Fe(C3H6O)2(SCN)2 (P-1): calculated and measured properties

Volume: calculated: r²SCAN+rVV10 10.98 Å³/atom | experiment: 11.61 Å³/atom (100 K, diffraction)